Within r2SCAN+rVV10, tetragonal TiS(001) (P4/nmm) is found to have a γ$_{surf}$ of 0.36 J/m2.
Within DFT-HSE06, monoclinic Ni$_{13}$Fe$_2$O$_{16}$ (C2/m) is found to have an average volume per atom of 9.3 A^3/atom.
Within DFT-r2SCAN, cubic Na$_6$Mg$_7$Pt$_{16}$ (Fm$\bar{3}$m) is found to have a shear modulus of 38 GPa and a modulus of elasticity of 100 GPa.
Within r2SCAN+rVV10, triclinic Ba$_{12}$MoSn$_4$P$_{11}$ (P1) (remark: the magnetic order is undecided) is found to have a largest atom-resolved magnetic moment of 1.90 μB, a saturation magnetic polarisation J$_s$ of 0.04 T and a magnetic energy difference ΔE = E$_{other}$ − E$_{FM}$ (lowest-energy other order) of 1 meV per magnetic atom.
Within r2SCAN+U, triclinic Mg$_3$RuW$_4$O$_{16}$(010) (P$\bar{1}$) is found to have an energy change upon H$_2$O adsorption on a metal or metalloid ion of -1.35 eV, an energy change upon CO adsorption on a metal or metalloid ion of -2.75 eV and a relative energy of adsorption ΔE$_{ad}$(CO) − ΔE$_{ad}$(H$_2$O) at a surface metal or metalloid ion of -1.40 eV.
triclinic FeTiMo$_{15}$S$_{31}$ (P1) was studied in DFT-r2SCAN (remark: the magnetic order is undecided), where its largest atom-resolved magnetic moment equals 3.19 μB, its saturation magnetic polarisation J$_s$ equals 0.04 T, its abs((N_↑ − N_↓)/(N_↑ + N_↓)) at E$_F$ equals 0.00 % and its magnetic energy difference ΔE = E$_{other}$ − E$_{FM}$ (lowest-energy other order) equals 0.0 meV per magnetic atom.
cubic Y$_4$C$_3$ (I$\bar{4}$3d) was studied in r2SCAN+rVV10, where its calculated density equals 5.39 g cm⁻³, its decomposition energy (negative if stable) equals 39 meV per atom and its E$_{coh}$ per atom equals 6.20 eV per atom.
cubic LiPtZn$_2$(211) (F$\bar{4}$3m) was studied in r2SCAN+rVV10, where its γ$_{surf}$ equals 1.36 J/m2.
orthorhombic ThHf$_2$N$_4$ (Cmcm) was studied in DFT-r2SCAN, where its shear modulus equals 129 GPa and its modulus of elasticity equals 325 GPa.
Within DFT-r2SCAN, orthorhombic TaNi$_6$Te$_2$ (Cmmm) is found to have a bulk modulus B of 116 GPa.
Within DFT-r2SCAN, rhombohedral Ba$_2$ThTiO$_6$ (R$\bar{3}$) is found to have an average volume per atom of 15.4 A^3/atom.
Within DFT-r2SCAN, a neutral missing O atom in rhombohedral KSr$_{15}$Ir$_8$Ta$_8$O$_{48}$ (R3) is found to have a change in net spin moment caused by a single vacancy of 0.00 μB.
Within DFT-HSE06, Sr3PBr3 (I4132) is found to have a computed smallest direct band-gap energy E$_g$,dir of 2.75 eV.
Within r2SCAN+rVV10, rhombohedral Pb$_3$Te$_4$ (R$\bar{3}$m) is found to have a calculated density of 7.92 g cm⁻³, a decomposition energy (negative if stable) of 132 meV per atom, an E$_{coh}$ per atom of 3.05 eV per atom and a total DOS at the Fermi energy of 0.59 per eV per atom.
monoclinic Cs$_8$HfMo$_6$O$_{24}$(31$\bar{1}$) (C2/m) was studied in DFT-r2SCAN, where its γ$_{surf}$ equals 0.29 J/m2.
monoclinic Sc$_3$Ge$_6$SbTe$_{12}$ (C2/m) was studied in r2SCAN+rVV10, where its calculated density equals 5.77 g cm⁻³ and its E$_{coh}$ per atom equals 3.68 eV per atom.
Within r2SCAN+rVV10, orthorhombic BaFeO$_4$ (Pnma) is found to have a ΔH$_f$ of -1.95 eV per atom.
Within DFT-r2SCAN, tetragonal CaCu$_2$Ga$_2$ (I4/mmm) is found to have a calculated density of 5.78 g cm⁻³, a decomposition energy (negative if stable) of 28 meV per atom, an E$_{coh}$ per atom of 3.44 eV per atom and a total DOS at the Fermi energy of 0.45 per eV per atom.
Within DFT-r2SCAN, Gd2Te2Se (R-3m) is found to have an average volume per atom of 34.0 A^3/atom.
orthorhombic MgSnN$_2$ (Pna2$_1$) was studied in DFT-HSE06, where its computed energy gap equals 2.27 eV. Experimentally, MgSnN2 (alloy, Fm-3m) has a band gap of 2.3 eV.
Within DFT-r2SCAN, monoclinic Th$_2$TiO$_6$(31$\bar{1}$) (C2/c) (remark: perhaps lowered by a distortion) is found to have a γ$_{surf}$ of 1.07 J/m2.
Within DFT-r2SCAN, triclinic BiHf$_4$Zr$_3$O$_{16}$ (P1) is found to have a ΔH$_f$ of -3.39 eV per atom.
cubic Ni$_{16}$VSi$_7$O$_{32}$ (P$\bar{4}$3m) was studied in r2SCAN+U, where its calculated density equals 5.34 g cm⁻³.
monoclinic Co$_2$Zn$_2$B (C2/m) was studied in DFT (LDA), where its bulk modulus B equals 171 GPa.